{"compound": "TiSi", "space_group": "Pnma", "system": "randomly distributed O interstitials, concentration of 6.2 per 100 host sites", "method": "GGA-PBEsol", "density [g/cm³]": 4.28, "volume change from the perfect crystal with as many sites (uncertain by 0.5 points or more) [%]": 4.2}
{"compound": "bare Cu(111) versus α-cristobalite SiO2(101) with 4.9 NH2 per nm²", "system": "initial uptake of HfCl4 with no inhibitor, precursor at 10 Pa", "method": "transition-state theory on rev-vdW-DF2//r2SCAN+rVV10 (no better than guessing on published processes)", "remark": "this method missed its lab check on sticking probabilities; first steps on ideal surfaces, not a film's selectivity; the limits are for a further step that takes 1 s or no time; the slab has a lower form; this approach missed its lab check on selectivity; uptake on aminated cristobalite may be too high", "lower limit of log10 of the uptake rate on Cu(111) over that on aminated cristobalite (150 °C)": -8.8, "lower limit of log10 of the uptake rate on Cu(111) over that on aminated cristobalite (250 °C)": -7.1, "lower limit of log10 of the uptake rate on Cu(111) over that on aminated cristobalite (350 °C)": -7.6, "upper limit of log10 of the uptake rate on Cu(111) over that on aminated cristobalite (150 °C)": 2.4, "upper limit of log10 of the uptake rate on Cu(111) over that on aminated cristobalite (250 °C)": 3, "upper limit of log10 of the uptake rate on Cu(111) over that on aminated cristobalite (350 °C)": 3.4}
{"compound": "gaseous ScF3", "system": "name: scandium trifluoride", "method": "PBE0-D3(BJ)//ωB97X-D3(BJ)", "remark": "not checked against measurements", "vertical ionization energy [eV]": 13.61, "vertical electron affinity [eV]": 0.88, "adiabatic electron affinity [eV]": 1.05, "anion vertical detachment energy [eV]": 1.34}
{"compound": "gas-phase ion-pair formation e⁻ + GeCl2(thf) → GeCl2⁻ + THF⁺ + e⁻", "system": "thf: tetrahydrofuran", "method": "ωB97M-V//ωB97X-D3(BJ)", "remark": "not checked against measurements", "thermochemical threshold energy at 0 K [eV]": 8.62}
{"compound": "parallel-aligned bilayer H-MoTe2 during the sliding transition from AbA-BcB to AbA-CaC", "system": "-4% in-plane biaxial strain, sites labeled bottom to top, uppercase for anions and lowercase for cations", "method": "rev-vdW-DF2", "remark": "the same calculation in r2SCAN+rVV10 missed its lab check; sensitive to the choice of valence shells", "width of a shear domain wall (Frenkel-Kontorova model) [nm]": 4.01}
{"compound": "dissociation step CH3NH2(ad) → CH3(ad) + NH2(ad) on β-Mo2N(001) with mixed Mo/N termination", "method": "harmonic transition-state theory on r2SCAN+rVV10//rev-vdW-DF2", "remark": "the same calculation in rev-vdW-DF2 missed its lab check on barriers", "log10 of the forward rate constant in s⁻¹ (200 °C)": -9.0, "log10 of the forward rate constant in s⁻¹ (300 °C)": -5.1, "log10 of the forward rate constant in s⁻¹ (400 °C)": -2.3, "log10 of the backward rate constant in s⁻¹ (300 °C, per site at unit coverages)": -10.9, "log10 of the reaction probability per collision from the gas (300 °C)": -8.8}
{"compound": "Ti", "space_group": "P6_3/mmc", "system": "interstitial Co atom", "method": "RPBE on r2SCAN geometries", "remark": "not checked against measurements", "solution energy (against bulk Co) [eV]": 1.08}
{"compound": "KNb4O5F", "space_group": "P4/mmm", "method": "r2SCAN meta-GGA", "lattice constant a [Å]": 4.162, "lattice constant c [Å]": 8.375, "lab value": "a = 4.155, c = 8.377 Å (diffraction)"}
{"compound": "amorphous Si3N4 surface with 4.3 NH2 nm⁻² and 4.3 NH nm⁻²", "system": "reaction N-H* + Mo(NMe2)4 → N-Mo(NMe2)3* + HNMe2 (Mo(NMe2)4 = tetrakis(dimethylamido)molybdenum), A = 1.16 nm², P = 10 Pa", "method": "transition-state theory on r2SCAN+rVV10", "remark": "this method missed its lab check on sticking probabilities; a structure isn't fully relaxed; its edge-sharing tetrahedra may be unusually reactive; one patch of a glass that a learned potential made; the adsorbed and transition states count from slightly different forms of the surface; the slab has a lower form", "log10 of the net rate per site in s⁻¹, ignoring competing reactions (150 °C)": -1.3, "log10 of the net rate per site in s⁻¹, ignoring competing reactions (250 °C)": -1.6, "log10 of the net rate per site in s⁻¹, ignoring competing reactions (350 °C)": -1.8, "log10 of the net rate per site in s⁻¹, ignoring competing reactions (450 °C)": -1.9}
{"compound": "α-cristobalite SiO2(101) at a single-silanol coverage of 4.9 groups/nm²", "system": "etch step (*O)3Si(CH3) + HCl(g) → (*O)3SiCl + CH4(g) (HCl replacing CH3), periodic slab with a lateral area of 1.63 nm²", "method": "transition-state theory on rev-vdW-DF2//r2SCAN+rVV10", "remark": "r2SCAN+rVV10 missed its lab check on barriers", "log10 of the rate of crossing the barrier in s⁻¹ (from the gas at 1 Torr, per free site, 25 °C)": -24.9, "log10 of the rate of crossing the barrier in s⁻¹ (from the gas at 1 Torr, per free site, 250 °C)": -13.0, "log10 of the rate of crossing the barrier in s⁻¹ (from the gas at 1 Torr, per free site, 600 °C)": -6.6, "log10 of the rate constant of crossing the barrier in s⁻¹ (from the adsorbed state, 25 °C)": -20.6, "log10 of the rate constant of crossing the barrier in s⁻¹ (from the adsorbed state, 250 °C)": -6.4, "log10 of the rate constant of crossing the barrier in s⁻¹ (from the adsorbed state, 600 °C)": 1.2}
{"compound": "Pca2_1 HfO2 (011) slab in vacuum (8 cation layers)", "system": "polar axis [001], clean surfaces, cell relaxed in plane, unrelaxed areas, surfaces named by the polarization before relaxation", "method": "r2SCAN+rVV10", "remark": "this method missed its lab check; the film left that phase as it relaxed, and what it became depends on the search", "change from the bulk in the spacing between cation layers 7 and 8 (counted from the polarization's positive face) [%]": -38.7}
{"compound": "4H-SiC(0001) surface functionalized with one OH at each top-layer Si site", "system": "C atom (bonded to 2 H, C and Al; one of 3 alike) of intact adsorbed AlEt3, surface coverage 1.02 nm⁻²", "method": "HSE06 ΔSCF on r2SCAN+rVV10 geometries", "remark": "its lab check passed, but had no case like this; an idealized termination", "core-level C 1s binding energy (from the vacuum level of the adsorbate-free surface, calibrated to one measured line) [eV]": 287.61, "core-level C 1s binding-energy shift (relative to the substrate's own line) [eV]": -0.24}
{"compound": "scission of the Si-N bond of Si(NH2)3-NHSiH3 (a Si3N4 model cluster) by HF2⁻ in aqueous solution", "system": "with 3 extra explicit water molecules and 1 M etchant, via an associative route", "method": "ωB97M-V/C-PCM//B3LYP-D4", "remark": "this method missed its lab check; probably overstates the barrier, as another protonated group would leave first; ωB97M-V's Si-N barriers are far below those from measured etch rates", "Gibbs energy barrier at 25 °C (largest rise from the reactants or any minimum reached first) [kJ/mol]": 67.2, "log10 of the Eyring rate per bond in s⁻¹ (25 °C, 1 mol/L of etchant)": 1.0}
{"compound": "Si-N bond scission by aqueous HCl in Si(OH)3-N(SiH3)2 (a model cluster for Si3N4)", "system": "3 extra explicit H2O, [preassociated etchant] = 1 M, associative alternative to the lowest-energy path found", "method": "ωB97M-V/C-PCM//B3LYP-D4", "remark": "this method missed its lab check; ωB97M-V's Si-N barriers are far below those from measured etch rates", "Gibbs energy barrier at 25 °C (largest rise from the reactants or any minimum reached first) [kJ/mol]": 56.7}
{"compound": "hcp Ru", "space_group": "P63/mmc", "system": "Ag on Ru's site", "method": "GGA-PBEsol", "remark": "this method missed its lab check", "lowest principal value of the elastic dipole (positive if it expands the crystal) [eV]": 5.2, "middle principal value of the elastic dipole (positive if it expands the crystal) [eV]": 5.2, "highest principal value of the elastic dipole (positive if it expands the crystal) [eV]": 7.6}
{"compound": "GaSb-I", "system": "substitutional Cu on the Ga site", "method": "r2SCAN+rVV10", "distance from the Cu atom to its nearest neighbour, Sb (charge -1) [Å]": 2.50, "displacement of the Cu atom from the lattice site (charge -1) [Å]": 0.05}